Task: estimate the HSE06 result for the (110) face of tetragonal CaSr₂BN₃ in P4/mmm (13.0 Å thick).
Answer: calculated energy gap 1.62 eV

Q: What does LDA give for ScGaAl8N10 in C2/m?
A: The calculated energy gap is 3.13 eV.

Q: What does r²SCAN+rVV10 give for the (101̄0) face of hexagonal Ti₂Si in P6₃/mmc (15.2 Å thick)?
A: The calculated energy gap is 0.00 eV.

Q: What does HISS give for the (010) face of orthorhombic sodium ozonide (NaO₃) in Imm2 (13.5 Å thick)?
A: The calculated energy gap is 0.00 eV.

Q: What does HISS give for monoclinic Ag₈Y₃ in C2/m?
A: The calculated energy gap is 0.00 eV.

Q: What does HSE06 give for the (010) face of orthorhombic Pt₅Cr in Cmmm (11.7 Å thick)?
A: The calculated energy gap is 0.00 eV.

Task: estimate the r²SCAN+rVV10 result for monoclinic AlNi₂P in P2₁/c.
Answer: calculated energy gap 0.00 eV

Q: What does HISS give for tetragonal tetrapalladium sulfide (Pd₄S) in P4̄2₁c?
A: The calculated energy gap is 0.00 eV.

Task: estimate the PBEsol result for tetragonal RuCo₂Ir₁₂ in I4/m.
Answer: calculated energy gap 0.00 eV

Q: What does HSE03 give for the (101̄0) face of hexagonal Co₂Sc in P6₃/mmc (12.4 Å thick)?
A: The calculated energy gap is 0.00 eV.
In experiments on bulk Co2Sc (MgCu2 type, Fd-3m), the band gap is 0 eV (a metal, no gap).

Task: estimate the HSE12+SOC result for tetragonal cadmium telluride (CdTe) in P4₂/mnm.
Answer: calculated energy gap 1.60 eV
Experimentally, CdTe (F-43m) has a band gap of 1.45 eV (298 K).

Task: estimate the r2SCAN result for a (100) slab of Sc₂Te (roughly 8 Å in thickness, outermost Sc sites occupied by Al).
Answer: calculated energy gap 0.00 eV

Q: What does r²SCAN+SOC give for the (100) surface of PdAg5 in Cmmm (6.1 Å film)?
A: The calculated energy gap is 0.00 eV.

Task: estimate the N12 result for the (001) face of scheelite thulium vanadate (5.5 Å thick).
Answer: calculated energy gap 0.21 eV
As measured, bulk TmVO4 (I41/amd) has a band gap of 3.7 eV (optical measurement).

Task: estimate the HISS result for the (110) face of Heusler AlRh₂Mn (8.4 Å thick).
Answer: calculated energy gap 0.00 eV

Task: estimate the r2SCAN result for a (110) slab of CV₂ (roughly 7 Å in thickness, outermost V sites occupied by Cr) (remark: doubtful).
Answer: calculated energy gap 0.00 eV

Q: What does r²SCAN+D3(BJ) give for a 2D slab of rhombohedral HfTeHI in R3m (3 ML)?
A: The calculated energy gap is 0.00 eV.

Q: What does HSE12+SOC give for the (100) face of orthorhombic ZnCu₂Y in Pnma (6.8 Å thick)?
A: The calculated energy gap is 0.00 eV.

Task: estimate the SOGGA result for a sheet of MnTa2S6 in C2/m (2 layers).
Answer: calculated energy gap 0.00 eV

Q: What does HSE06 give for tetragonal Hg₂CuBS₄ in I4̄?
A: The calculated energy gap is 1.25 eV.

Q: What does r2SCAN give for the (110) face of monoclinic Co₂La₆N in C2/m (3.7 Å thick)?
A: The calculated energy gap is 0.00 eV.

Task: estimate the HISS result for the (11-20) surface of SrMg2As2 in P-3m1 (13.2 Å film).
Answer: calculated energy gap 2.21 eV

Task: estimate the r2SCAN result for monoclinic CoRh in C2/m.
Answer: calculated energy gap 0.00 eV

Q: What does PBEsol give for the (101̄0) face of rhombohedral Ga₃Ni₄Mg in R3̄m (4.7 Å thick)?
A: The calculated energy gap is 0.00 eV.